Task: estimate the GGA-PBEsol result for Ga3Mn2 in P-3m1 (ε_biax = -2.4% in the (0001) plane).
Answer: a 3.994 Å, c 4.969 Å, density 7.719 g cm⁻³, nearest-neighbor distance averaged over all atoms 2.411 Å, shortest bond length from Ga to its first coordination sphere 2.377 Å and longest Ga–neighbour distance in the first coordination sphere 2.977 Å

Q: What does GGA-PBEsol give for Fe4N3 in I4/mmm (spin polarization neglected)?
A: The a is 3.852 Å, the c is 7.682 Å, the density is 7.733 g cm⁻³ and the nearest-neighbor distance averaged over all atoms is 1.925 Å.

Q: What does GGA-PBEsol give for Hf4Ir3Mo in I4/mmm?
A: The a is 4.625 Å, the c is 12.77 Å, the density is 16.86 g cm⁻³ and the nearest-neighbor distance averaged over all atoms is 2.806 Å.

Q: What does r²SCAN give for CoFe8PdPt6 in P-1 (pressure: 20 GPa)?
A: The a is 4.399 Å, the length of lattice vector b is 6.924 Å, the c is 6.962 Å, the density is 14.70 g cm⁻³, the nearest-neighbor distance averaged over all atoms is 2.469 Å and the shortest bond length from Pt to its first coordination sphere is 2.464 Å.

Task: estimate the r²SCAN+D3(BJ) result for C7H10NO5P in P-1 (pressure: 2 GPa).
Answer: a 4.647 Å, c 9.402 Å, density 1.872 g cm⁻³, nearest-neighbor distance averaged over all atoms 1.161 Å, shortest bond length from N to its first coordination sphere 1.036 Å and longest N–neighbour distance in the first coordination sphere 1.045 Å
When C7H10NO5P (P-1) is measured, a = 4.876, b = 9.46, c = 10.08 Å (single crystal, 100 K, single-crystal X-ray diffraction, on the paper's own axes).

Q: What does r²SCAN give for Fe5CoNi in Cm (-3% biaxial strain in the (100) plane)?
A: The a is 9.402 Å, the length of lattice vector b is 2.756 Å, the c is 6.149 Å, the density is 8.401 g cm⁻³, the nearest-neighbor distance averaged over all atoms is 2.412 Å and the shortest bond length from Ni to its first coordination sphere is 2.426 Å.

Q: What does r²SCAN give for Mg2Hg2ZnTe5 in I-4m2 (+1% biaxial strain in the (001) plane)?
A: The a is 4.602 Å, the c is 31.76 Å, the density is 5.695 g cm⁻³, the nearest-neighbor distance averaged over all atoms is 2.779 Å, the shortest bond length from Te to its first coordination sphere is 2.707 Å and the longest Te–neighbour distance in the first coordination sphere is 2.849 Å.

Task: estimate the r²SCAN result for ordered MgTe0.25Se0.25S2.5 in P-1 (pressure: 2 GPa).
Answer: a 6.515 Å, length of lattice vector b 6.715 Å, c 8.693 Å, density 3.174 g cm⁻³, nearest-neighbor distance averaged over all atoms 2.345 Å and shortest bond length from Mg to its first coordination sphere 2.447 Å

Q: What does r²SCAN give for Zr3Bi2Sb in Cmcm?
A: The a is 3.849 Å, the length of lattice vector b is 10.72 Å, the c is 14.43 Å, the density is 9.077 g cm⁻³ and the nearest-neighbor distance averaged over all atoms is 2.930 Å.

Q: What does r²SCAN give for ordered HgS0.25Te0.75 in P-43m?
A: The a is 6.421 Å, the density is 7.634 g cm⁻³, the nearest-neighbor distance averaged over all atoms is 2.706 Å, the shortest bond length from S to its first coordination sphere is 2.628 Å and the longest S–neighbour distance in the first coordination sphere is 2.628 Å.

Task: estimate the r²SCAN result for Mo2Pt3 in P3m1 (pressure: 12 GPa).
Answer: a 2.752 Å, c 22.57 Å, density 17.43 g cm⁻³ and nearest-neighbor distance averaged over all atoms 2.696 Å

Task: estimate the HSE result for AsBeNa in P4/nmm.
Answer: a 3.879 Å, c 6.856 Å, density 3.442 g cm⁻³ and nearest-neighbor distance averaged over all atoms 2.548 Å
Measurements on AsBeNa (Ni2In type, P63/mmc) find a density of 3.16 g/cm³ (directly measured density).

Q: What does GGA-PBEsol give for Co5NiSi6 in C2/m?
A: The a is 11.67 Å, the length of lattice vector b is 3.903 Å, the c is 6.743 Å, the density is 6.893 g cm⁻³, the nearest-neighbor distance averaged over all atoms is 2.369 Å and the β (conventional cell) is 125.0 deg.

Q: What does r²SCAN give for ZrTa2Mo2C5 in C2/m (+3% biaxial strain in the (100) plane)?
A: The a is 10.43 Å, the length of lattice vector b is 3.252 Å, the c is 8.094 Å, the density is 9.899 g cm⁻³, the nearest-neighbor distance averaged over all atoms is 2.161 Å and the shortest bond length from Zr to its first coordination sphere is 2.294 Å.

Task: estimate the r²SCAN result for SC16 GaAs in Pa-3.
Answer: a 6.961 Å, density 5.696 g cm⁻³, nearest-neighbor distance averaged over all atoms 2.413 Å, shortest bond length from As to its first coordination sphere 2.413 Å and longest As–neighbour distance in the first coordination sphere 2.512 Å
In the lab, GaAs (cubic, F-43m) shows a density of 5.32 g/cm³ (298 K).

Task: estimate the GGA-PBEsol result for CaCePd2As2 in Pmma.
Answer: a 7.629 Å, length of lattice vector b 4.304 Å, c 7.405 Å, density 7.415 g cm⁻³, nearest-neighbor distance averaged over all atoms 2.680 Å and shortest bond length from Pd to its first coordination sphere 2.458 Å

Task: estimate the r²SCAN result for Cr3FeAl4 in P4/mmm (remark: not the ground state).
Answer: a 3.037 Å, c 11.74 Å, density 4.903 g cm⁻³ and nearest-neighbor distance averaged over all atoms 2.591 Å

Task: estimate the HSE result for Cd7STe6 in R3m.
Answer: a 4.573 Å, c 78.48 Å, density 5.555 g cm⁻³, nearest-neighbor distance averaged over all atoms 2.775 Å, shortest bond length from S to its first coordination sphere 2.553 Å and longest S–neighbour distance in the first coordination sphere 2.712 Å

Q: What does GGA-PBEsol give for SnMg2F6 in P-62m (+0.5% uniaxial strain along [0001])?
A: The a is 5.095 Å, the c is 5.434 Å, the density is 3.824 g cm⁻³, the nearest-neighbor distance averaged over all atoms is 2.054 Å, the shortest bond length from Sn to its first coordination sphere is 2.443 Å and the longest Sn–neighbour distance in the first coordination sphere is 2.443 Å.

Task: estimate the r²SCAN result for CuHfPb in Pnma.
Answer: a 6.868 Å, length of lattice vector b 4.000 Å, c 8.451 Å, density 12.85 g cm⁻³, nearest-neighbor distance averaged over all atoms 2.685 Å and shortest bond length from Hf to its first coordination sphere 2.795 Å

Task: estimate the HSE result for CsIF2 in P63/mmc.
Answer: a 4.942 Å, density 3.629 g cm⁻³ and nearest-neighbor distance averaged over all atoms 2.334 Å

Q: What does r²SCAN give for Na6O7Si2 in P2/c (ε_biax = -1% in the (001) plane)?
A: The a is 8.237 Å, the length of lattice vector b is 5.175 Å, the c is 10.29 Å, the density is 2.624 g cm⁻³, the nearest-neighbor distance averaged over all atoms is 1.871 Å and the shortest bond length from Na to its first coordination sphere is 2.221 Å.

Task: estimate the r²SCAN result for Cu2MoPt3 in P4/mmm (ε_biax = +0.5% in the (001) plane).
Answer: a 2.782 Å, c 10.93 Å, density 15.87 g cm⁻³, nearest-neighbor distance averaged over all atoms 2.661 Å, shortest bond length from Cu to its first coordination sphere 2.618 Å and longest Cu–neighbour distance in the first coordination sphere 2.782 Å

Q: What does r²SCAN+D3(BJ) give for C6H16Al2Cl4N2 in P-1 (at 1 GPa)?
A: The a is 6.538 Å, the length of lattice vector b is 7.092 Å, the c is 7.880 Å, the density is 1.657 g cm⁻³, the nearest-neighbor distance averaged over all atoms is 1.308 Å and the shortest bond length from Cl to its first coordination sphere is 2.111 Å.